Computed values

LDA predicts that ScInAl$_2$O$_6$ [P-3m1, No. 164] has a volume of 10.3 A^3/atom.
r2SCAN gives LiZrRhSn [F-43m] (-1.5% biaxial strain in the (001) plane) a volume of 16.5 A^3/atom.
r2SCAN+D3(BJ) gives LaAu$_2$ZnGa$_2$ [P-3m1, No. 164] a volume of 19.7 A^3/atom.
r2SCAN gives HfTiS4 [Imma] a volume of 21.4 A^3/atom.
sX-LDA predicts that ScBr$_2$I [C2/m, No. 12] has a volume of 31.8 A^3/atom.
HSE06+D3 gives PSF$_3$ [Pmn2$_1$, No. 31] (at 1.5 GPa) a volume of 17.1 A^3/atom.
PBEsol gives Rb2TeO2F4 [I4/m] (-2.4% uniaxial strain along [001]) a volume of 19.2 A^3/atom.
r2SCAN+D3(BJ) predicts that NaCu$_2$PSe$_2$S$_2$ [Fmm2, No. 42] has a volume of 20.0 A^3/atom.
PBEsol gives K$_2$PbI$_4$ [C2/m, No. 12] a volume of 42.4 A^3/atom.
LDA predicts that zinc-blende CdTe [F-43m] (-1.6% uniaxial strain along [110]) has a volume of 33.0 A^3/atom. When unstrained CdTe (F-43m) is measured, the volume is 34.01 Å³/atom (diffraction).
r2SCAN gives CsRbLi$_4$I$_6$ [C2/m, No. 12] a volume of 36.7 A^3/atom.
SevenNet-l3i5 (machine-learned potential) predicts that Li$_2$Ca$_2$SbBi [P-6m2, No. 187] has a volume of 25.6 A^3/atom.
LAK predicts that TiTaInC [P6$_3$mc, No. 186] has a volume of 15.7 A^3/atom.
LDA predicts that CdSiN$_2$ [I-42d, No. 122] has a volume of 11.5 A^3/atom.
PBEsol gives Ag$_2$Al$_3$ [P-3m1, No. 164] a volume of 17.5 A^3/atom.
PET-OMat-S (machine-learned potential) gives Nb$_2$NiSi$_2$ [P4/mbm, No. 127] a volume of 14.6 A^3/atom.
PBEsol gives LaScTe [P4/nmm, No. 129] a volume of 26.9 A^3/atom.
PBEsol predicts that GaSe [Pnnm, No. 58] has a volume of 25.7 A^3/atom. Experiment gives GaSe (P63/mmc) a volume of 24.24 Å³/atom (diffraction).
PBEsol gives MgCo$_2$P$_2$ [I4/mmm, No. 139] a volume of 12.5 A^3/atom.
r2SCAN gives MgZnSi2N4 [I-4] a volume of 10.4 A^3/atom.
r2SCAN gives Li2Mg2SbBi [P4mm] a volume of 24.8 A^3/atom.
LDA predicts that Ra$_2$Be$_4$AsP$_3$ [Amm2, No. 38] has a volume of 18.1 A^3/atom.
PET-OMat-S (machine-learned potential) predicts that ZnTe [F-43m] has a volume of 29.5 A^3/atom. Experiment gives it a volume of 28.08 Å³/atom (diffraction).
r2SCAN+SOC gives TaRh3 [R-3m] a volume of 14.4 A^3/atom. When TaRh3 (Pm-3m) is measured, the volume is 14.38 Å³/atom (diffraction).
rMS-RPBEl gives NbAuAl$_2$ [P4/mmm, No. 123] (-1% biaxial strain in the (100) plane) a volume of 16.0 A^3/atom.
PET-OMat-S (machine-learned potential) predicts that Bi2O2Se [I4/mmm] (+2% biaxial strain in the (100) plane) has a volume of 19.6 A^3/atom. Experiment gives unstrained Bi2O2Se (I4/mmm) a volume of 18.49 Å³/atom (diffraction).
r2SCAN+rVV10 predicts that TaMoIr10 [C2/m] has a volume of 14.4 A^3/atom.
LDA predicts that BaRu$_2$S$_4$O$_2$ [C2, No. 5] has a volume of 19.1 A^3/atom.
PBEsol predicts that Zn$_2$BiS [R-3m, No. 166] has a volume of 19.8 A^3/atom.
GFN1-xTB (tight binding) predicts that In$_2$Ga$_2$As$_3$Sb [P3m1, No. 156] (+0.8% uniaxial strain along [1-100]) has a volume of 26.6 A^3/atom.
HSE12s predicts that MgZrZn [P4/nmm, No. 129] (+3.6% biaxial strain in the (001) plane) has a volume of 19.9 A^3/atom.
HSE06 predicts that Au$_3$InSb$_2$ [I4/mmm, No. 139] has a volume of 23.2 A^3/atom.